Lattice constant a: calculated and measured

Na3Ca3AlSb4 (P63mc)
- lab: 10.012 Å (200 K, diffraction)
- calculated, r²SCAN: 10.03 Å

KNbS2 (P63/mmc)
- lab: 3.345 Å
- calculated, PBEsol: 3.419 Å
- calculated, r²SCAN: 3.461 Å

cubic Cs3AlF6
- lab: 9.323 Å (diffraction)
- calculated, r²SCAN: 9.265 Å
- calculated, PBEsol: 9.219 Å

LuFe4P12 (Im-3)
- lab: 7.777 Å (filled skutterudite)
- calculated, LDA: 7.655 Å

Th2N2S (P-3m1)
- lab: 4.008 Å (X-ray diffraction)
- lab: 3.996 Å (hexagonal La2O3 type)
- calculated, r²SCAN: 4.017 Å
- calculated, HSE06: 4.002 Å

half-Heusler DyNiSb
- lab: 6.308 Å (diffraction)
- calculated, PBEsol: 6.266 Å
- calculated, rVV10: 6.4 Å
- calculated, r²SCAN+rVV10: 6.282 Å
- calculated, PBE0: 6.303 Å
- calculated, LDA: 6.191 Å
- calculated, PBE: 6.354 Å
- calculated, HSE06: 6.304 Å
- calculated, r²SCAN: 6.308 Å

MnZn (Pm-3m)
- lab: 3.07 Å (diffraction)
- calculated, PBEsol: 2.94 Å

YPd2Si2 (I4/mmm)
- lab: 4.128 Å (powder, X-ray diffraction)
- calculated, PBE: 4.149 Å
- calculated, PBEsol: 4.094 Å
- calculated, r²SCAN: 4.131 Å